Simulation summary

We ran r2SCAN+U+rVV10 on CrTlBr₂F [No. 123] and found that its net spin moment is 0.00 μ_B/atom.
As measured, AlLaSi (I41md) has a plasma energy of 1.49 eV (single crystal, 295 K, infrared reflectivity). When AlLaSi [No. 119] is calculated with r²SCAN, the bare Drude plasma energy is 1.94 eV, the minimum principal-axis bare plasma energy ħω_p,min is 1.82 eV, the lowest plasmon excitation energy is 13.88 eV, the quasi-static Q_LSPR (−ε1/ε2) at 633 nm is 0.01, the αs (opaque sample) is 46 % and the visible light transmittance of a 10 nm film is 30 %.
We ran r2SCAN+rVV10 on TlPbInCl6 [P312] and found that its Tl 6s electron count per atom (filled states) is 2.0, its Tl 6s-band center vs. VBM (occupied states) is -2.76 eV, its Tl 6p electron count per atom (filled states) is 0.7, its Pb 6s electron count per atom (filled states) is 2.0, its Pb 6s-band center vs. VBM (occupied states) is -5.84 eV and its Pb 6p electron count per atom (filled states) is 1.2.
We ran r²SCAN on CsZn₄BO₁₁P₂ [No. 11] and found that its average volume of cesium atoms by Bader partitioning is 38.2 Å^3, its average volume of zinc atoms by Bader partitioning is 11.0 Å^3, its average volume of boron atoms by Bader partitioning is 1.8 Å^3, its average volume of phosphorus atoms by Bader partitioning is 2.8 Å^3 and its average volume of oxygen atoms by Bader partitioning is 17.0 Å^3.
We ran r2SCAN + SOC on ZrSrO₂S [No. 99] and found that its spin splitting of the valence band is 0.00 meV and its conduction-band spin splitting is 63 meV.
We ran r2SCAN+U on NpGaK₂Cl₆ [No. 146] and found that its shortest Np–Cl bond length is 2.74 Å, its shortest Ga–Cl bond length is 2.94 Å and its shortest K–Cl bond length is 3.11 Å.
When Al₄AuAg₃La₂ [No. 115] is calculated with r²SCAN, the La 5d electron count per atom (filled states) is 2.2, the occupied La 5d band center relative to the Fermi level is -1.98 eV, the La 4f electron count per atom (filled states) is 0.1, the occupied La 4f band center relative to the Fermi level is -1.66 eV, the Ag 4d electron count per atom (filled states) is 9.7 and the occupied Ag 4d band center relative to the Fermi level is -5.53 eV.
We ran r²SCAN on In₄Co₂La₃ [No. 174] and found that its atomic volume is 24.7 Å³/atom.